Computed values

Crystal, Space group, Case, Method, Result, lab value
orthorhombic Al₂Se₂S, #44, -, r2SCAN+rVV10, formation energy from the elements -1.1 eV per atom, -
rhombohedral PbF₃, #166, -, DFT-HSE06, theoretical band gap 5.0 eV, -
orthorhombic TiFe, #65, -, DFT-PBE, highest magnetic moment on any atom 1.30 μ_B; μ_0M_s 0.13 T; abs(P(EF)) 20 %; energy of the lowest non-ferromagnetic order relative to the ferromagnetic state 67 meV per magnetic atom, -
B2 RuAl, Pm-3m, (110) surface, DFT-r2SCAN, surface formation energy 2.4 J m⁻², -
tetragonal BiOCl, P4/nmm, -, rev-vdW-DF2, theoretical band gap 2.6 eV, "band gap 3.44 eV (tetragonal, powder, UV-vis diffuse reflectance)"
orthorhombic Be₃OF₄, #38, -, DFT-r2SCAN, mass density 2.65 g/cc; E_compound − E_competing phases 38 meV atom⁻¹; cohesive energy Ec 5.53 eV per atom, -
tetragonal Cu₂BeSiTe₄, #121, -, r2SCANh, volume per atom 25 A^3/atom, -
orthorhombic Cu₄FeS₅, #36, -, DFT-PBE, magnetic moment per atom 0.0 μB per atom, -